| crystal | space group | system | functional | remark | result | experiment |
|---|---|---|---|---|---|---|
| tetragonal Li2MgZnAs2 | P-4m2 | 2 + 2 superlattice | evGW@r2SCAN | - | calculated band-gap energy 1.90 eV | - |
| rhombohedral ScIn3AlN5 | R3m | +3% uniaxial strain along [1-100] | SevenNet-l3i5 (machine-learned potential) | - | lowest q = 0 optical phonon frequency ν_opt (minus sign if imaginary) 52.56 cm^-1 | - |
| trigonal Ga4P2AsSb | P3m1 | - | CAM-B3LYP | - | calculated direct band gap 2.738 eV | - |
| delta-NbNi3 | - | -1.6% biaxial strain in the (010) plane | PET-OMat-S (machine-learned potential) | - | atomic volume 12.1 A^3/atom | unstrained NbNi3 (Pmmn): volume = 12.32 Å³/atom (diffraction) |
| orthorhombic Al6PAs5 | C222 | - | PET-MAD-S 1.6 (machine-learned potential) | - | atomic volume 22.5 A^3/atom | - |
| hexagonal WN | P63mc | - | rVV10 | doubtful: it includes the strain energy of another functional's geometry | formation energy -0.19 eV atom⁻¹ | WN (δ, WC-type, P-6m2): formation enthalpy = -24.5 kJ/mol (298 K) |
| GeSi4C4Sn | I-4 | +1.5% uniaxial strain along [001] | PBEsol | - | atomic volume 13.1 A^3/atom | - |
| AgNiP | F-43m | - | PBEsol | - | B0 141 GPa | - |
| TiSnPtS6 | R3 | at 4 GPa | rVV10 | - | atomic volume 19.5 A^3/atom | - |
| rhombohedral LaAlO3 | R-3c | +0.75% shear strain between [1-100] and [11-20] | r2SCAN0 | doubtful: the cell may not be fully relaxed | calculated direct band gap 6.386 eV | unstrained LaAlO3 (perovskite, R-3c): band gap = 5.6 eV |
| tetragonal LuPt3B | P4mm | - | BEEF-vdW | - | calculated band-gap energy 0.00 eV | - |
| W2Al | I4/mcm | - | HSE06 | - | C33 431.1 GPa; C44 128.6 GPa; Poisson's ratio νH in the Hill approximation 0.291; polycrystalline longitudinal elastic wave velocity vl 5.430 km/s; polycrystalline transverse sound velocity 2.950 km/s; Debye temperature from elastic constants 396.0 K | - |
| orthorhombic NbNiSi | Imma | - | r2SCAN | - | lattice parameter a 4.773 Å; b 4.892 Å; c 6.676 Å; mass per unit volume 7.656 g/cm³; average nearest-neighbour interatomic distance 2.512 Å | - |
| rhombohedral NaTlBa2Br6 | R3 | - | PET-OMat-S (machine-learned potential) | - | atomic volume 41.6 A^3/atom | - |
| tetragonal Mg3Rh2Cu | P4/mmm | - | LDA | - | formation energy -0.35 eV atom⁻¹ | - |
| B2 CoFe | - | -3% biaxial strain in the (111) plane, other dimensions held | LAK | - | total magnetic moment per atom 2.38 μB/atom | unstrained CoFe (Pm-3m): saturation moment per atom = 2.4 μB (nearly complete atomic order) |